Calculations on rhombohedral WS2 (+1.2% uniaxial strain along [11-20]) with DSH yield a theoretical Eg^dir of 2.326 eV. In the lab, unstrained WS2 (3R, R3m) shows a smallest direct gap of 2.06 eV (77 K, A exciton transition energy, exciton binding not added). With r²SCAN+rVV10, we obtain for NbVW2 (Cmmm) an atomic volume of 15.6 A^3/atom. With HSE06+BSE, we obtain for LiZnPO4 (I-4) a lowest direct exciton binding energy of 1.259 eV, an energy of the lowest optically active exciton of 5.889 eV and an index of refraction at 589 nm (excitons included) of 1.696. Calculations on La2PtAl3 (R-3m) with PET-MAD-S 1.6 (machine-learned potential) yield a lowest zone-center optical phonon frequency (negative if imaginary) of 72.08 cm^-1. Calculations on RbK4AuAs2 (R-3m) (on the lattice of RbK4AuSb2) with HSE06 yield a theoretical Eg^dir of 0.987 eV. Calculations on Lu2InBiO6 (R3) with PBEsol yield a directionally averaged hole effective mass (harmonic mean) of 2.722 m0, a G_Hill of 55.05 GPa, an E_VRH of 146.7 GPa, an elastic stiffness constant C11 of 249.3 GPa and an elastic stiffness constant C12 of 137.7 GPa. Calculations on Ca2N2S (C2/c) with LDA yield an average DOS within approximately ±0.4 eV of the Fermi level of 0.498 states/eV per atom. With PBEsol, we obtain for WCo2B4 (Immm) an atomic volume of 8.1 A^3/atom. Calculations on YCo3NiSn (P2/m) with PBEsol yield an average DOS within approximately ±0.4 eV of the Fermi level of 1.302 states/eV per atom, a spin polarisation in the vicinity of the Fermi level of -42.12 %, a G_Hill of 67.89 GPa, an E_VRH of 175.0 GPa, a highest zone-center phonon frequency of the computed cell of 314.0 cm^-1 and a largest local magnetic moment (spin contribution) of 0.943 Bohr magnetons. Calculations on Heusler MgNi2In (Fm-3m) with PBEsol yield a formation enthalpy of -0.20 eV atom⁻¹. With PBEsol, we obtain for CoSi (Pnma) a lowest zone-center optical phonon frequency (negative if imaginary) of 143.6 cm^-1. With PBEsol, we obtain for NaCuSe (P6_3/mmc) an atomic volume of 19.8 A^3/atom. As measured, NaCuSe (P4/nmm) has a volume of 19.11 Å³/atom (diffraction). With BEEF-vdW, we obtain for CdSnSe2 (P4/mmm) (on the lattice of CdHgSe2) an average DOS within approximately ±0.2 eV of the Fermi level of 0.191 states/eV per atom and an average Fermi velocity of 7.190 10⁵ m/s. Calculations on D1a WNi4 with MACE-MPA-0 (machine-learned potential) yield a lowest zone-center optical phonon frequency (negative if imaginary) of 132.1 cm^-1. Calculations on Hf2AlSi2 (Immm) (+0.8% biaxial strain in the (010) plane) with r²SCAN+SOC yield an average DOS within approximately ±0.2 eV of the Fermi level of 0.388 states/eV per atom, an E_strained − E_unstrained of 1.774 meV atom⁻¹ and a mean biaxial stress (tension positive) of 2.076 GPa. With GW (G0W0 from r²SCAN), we obtain for SrPdTe (F-43m) a theoretical Eg^dir of 0.673 eV. Calculations on Ga4BAs5 (R3m) (+0.5% uniaxial strain along [11-20]) with PBE0 yield a theoretical band gap of 1.27 eV. With PBEsol, we obtain for LiCd2InSe2S2 (Fmm2) a vt (polycrystal) of 1.817 km/s and a Debye characteristic temperature from elastic data of 207.3 K. Calculations on CsRbHOCl (P1) with HSE06 yield an atomic volume of 28.7 A^3/atom. With PET-OMat-S (machine-learned potential), we obtain for BaPt3Cu2 (P6/mmm) an atomic volume of 18.5 A^3/atom. With r2SCAN, we obtain for Ca3Cd2Sb4 (C2/m) a crystal density of 5.312 g/cc, a nearest-neighbor distance averaged over all atoms of 2.996 Å, a lattice parameter along the a axis of 16.63 Å, a b-axis length of 4.619 Å, a lattice parameter c of 7.365 Å and an angle β between the conventional lattice vectors a and c of 113.2 °. With LDA, we obtain for HfZrSn2Se8 (I-4m2) a formation enthalpy of -0.65 eV atom⁻¹. Calculations on RbKSe (P4/nmm) with PBEsol yield a Debye characteristic temperature from elastic data of 155.4 K. With PBEsol, we obtain for ordered Sr0.75Ca0.25Se2 (P2) (+1.6% uniaxial strain along [001]) an atomic volume of 27.2 A^3/atom.